Simulation summary

When CuAgWS₄ (I222, No. 23) is calculated with rVV10, the calculated band-gap energy is 1.3 eV.
When K₂ScRuO₆ (Amm2, No. 38) is calculated with hybrid DFT (HSE06) (remark: doubtful: it includes the strain energy of another functional's geometry), the formation energy from the elements is -1.6 eV atom⁻¹.
We ran hybrid DFT (HSE06) on InTiGa₂ (P4/mmm, No. 123) and found that its density of states N(E) averaged over approximately E_F ± 0.2 eV is 0.502 states/eV per atom and its Fermi velocity averaged over the Fermi surface is 6.065 10⁵ m/s.
We ran PET-OMat-S (machine-learned potential) on Sc₂TiNbO₇ (Cm, No. 8) (remark: without LO-TO splitting) and found that its highest optical phonon frequency at Γ is 752 1/cm.
When strontium metatantalate (SrTa₂O₆) (P-31m, No. 162) is calculated with DFT (r2SCAN), the Voigt–Reuss–Hill shear modulus is 47.32 GPa, the E_Hill is 123.5 GPa, the elastic modulus C11 is 252.8 GPa, the elastic modulus C12 is 131.0 GPa and the elastic modulus C13 is 55.99 GPa.
When Zr₃Cu₂AuGa₃Sn₃ (P-1, No. 2) is calculated with LDA (VWN) (remark: doubtful: it includes the strain energy of another functional's geometry), the E_mix (ref. ZrAuGaSn and ZrCuGaSn, both Pmmm) is 5.946 meV per atom.
We ran r²SCAN+D3(BJ)-ATM on MgScAu₂Si₂ (P-6m2, No. 187) and found that its atomic volume is 17 Å3/atom.
When BaPtGaSn₂ (I4mm, No. 107) is calculated with DFT (PBEsol), the resistivity–mean free path product in the basal plane is 26.42 10⁻¹⁶ Ω m², the ρλ along the c-axis is 19.49 10⁻¹⁶ Ω m², the Poisson's ratio (Voigt–Reuss–Hill average) is 0.286, the longitudinal wave velocity of the polycrystalline aggregate is 3.671 km s⁻¹, the aggregate shear-wave velocity V_S is 2.009 km s⁻¹ and the elastic-constant Debye temperature T_D is 229.4 K.
We ran DFT (PBEsol) on TaRu₅ (Cmmm, No. 65) (remark: without LO-TO splitting) and found that its highest optical phonon frequency at Γ is 240 1/cm.
When Ca₂IrH₅ (I4mm, No. 107) is calculated with vdW-DF-C09 (remark: without LO-TO splitting), the highest optical phonon frequency at Γ is 1978 1/cm.
When Mg₂GeSe₄ (Fd-3m, No. 227) (at 1.5 GPa) is calculated with PBE0, the calculated smallest direct gap is 0.932 eV. In experiments on Mg2GeSe4 (orthorhombic, Pnma) at ambient pressure, the band gap is 2.02 eV (single crystal).
When VTiSiC₃ (P3m1, No. 156) is calculated with DFT (r2SCAN) (remark: without LO-TO splitting), the highest optical phonon frequency at Γ is 791 1/cm.
We ran DFT-LDA on LiYPdSi (F-43m, No. 216) and found that its min. optical phonon freq. at Γ (imag. as negative) is 165.6 1/cm.
When Al₃NAs₂ (I-4m2, No. 119) (+4.5% biaxial strain in the (001) plane) is calculated with GLLB-SC, the calculated band-gap energy is 2.0 eV.
When Fe₂MnPd (Cmmm, No. 65) is calculated with hybrid DFT (HSE06) (remark: not the ground state), the calculated band-gap energy is 0.0 eV.
We ran DFT (r2SCAN) on V₂MoRu (P4/mmm, No. 123) and found that its formation energy from the elements is -0.3 eV atom⁻¹.
When BaMoO4 (P21/m) is calculated with hybrid DFT (HSE06), the calculated band-gap energy is 5.5 eV. Experimentally, BaMoO4 (scheelite, I41/a) has an optical gap of 4.5 eV (powder, ball-milled 5 h at 500 rpm, crystallite size 24 nm, UV-Vis absorption).
We ran DD-RSH-CAM on Ga2AlN3 (I-4m2) and found that its calculated smallest direct gap is 4.316 eV. When Ga2AlN3 (alloy, P63mc) is measured, the band gap is 4.09 eV (film, photoluminescence peak).
We ran DFT-LDA on ZrTi₂NbN₄ (R3m, No. 160) (remark: doubtful: it includes the strain energy of another functional's geometry) and found that its formation energy from the elements is -2.2 eV atom⁻¹.
When Co₂NiPt₃Cu₆ (C2/m, No. 12) is calculated with SevenNet-0 (machine-learned potential), the aggregate shear-wave velocity V_S is 1.937 km s⁻¹ and the elastic-constant Debye temperature T_D is 277.2 K.
We ran optB88-vdW on SrAg2PbGe (Imm2) (on the lattice of SrAg2GaGe) and found that its calculated band-gap energy is 0.0 eV.
We ran rVV10 on HfVS₂Te₂ (P-3m1, No. 164) and found that its density of states N(E) averaged over approximately E_F ± 0.2 eV is 0.700 states/eV per atom, its spin polarization ratio near the Fermi energy is 65.84 %, its Voigt–Reuss–Hill shear modulus is 13.68 GPa, its E_Hill is 36.94 GPa, its elastic modulus C11 is 66.07 GPa and its elastic modulus C12 is 46.83 GPa.
We ran PET-MAD-S 1.6 (machine-learned potential) on CaMgGa₃ (I-4m2, No. 119) and found that its atomic volume is 21 Å3/atom.
When LaInS₂ (R-3m, No. 166) is calculated with WC, the elastic-constant Debye temperature T_D is 241.2 K.